Simulation summary

DFT (LDA) run on behierite (BTaO4) finished: V/N = 8.6 Å³/atom; vs measured: volume 8.82 Å³/atom (diffraction)
SevenNet-l3i5 (machine-learned potential) run on monoclinic Sr3Si2As4 [C2/c] finished: V/N = 27.6 Å³/atom; vs measured: volume 26.78 Å³/atom (diffraction)
DFT (LDA) run on trigonal SnSeTe [P3m1] finished: V/N = 26.5 Å³/atom
DFT (PBEsol) run on Cd7ZnS8 [P3m1], -0.8% biaxial strain in the (11-20) plane finished: V/N = 23.8 Å³/atom
r2SCAN+rVV10 run on Sc6AlN7 [C2/m] finished: V/N = 10.9 Å³/atom
DFT (PBEsol) run on orthorhombic perovskite SZO [Pnma], (001) biaxial strain, ε = +1.5% finished: V/N = 13.9 Å³/atom; vs measured: unstrained SrZrO3 (Pnma): volume 13.79 Å³/atom (diffraction)
PBE+D3 run on CdHgBiF [P-6m2] finished: V/N = 29.5 Å³/atom
DFT (PBE) run on hexagonal AgAs [P63/mmc] finished: V/N = 20.5 Å³/atom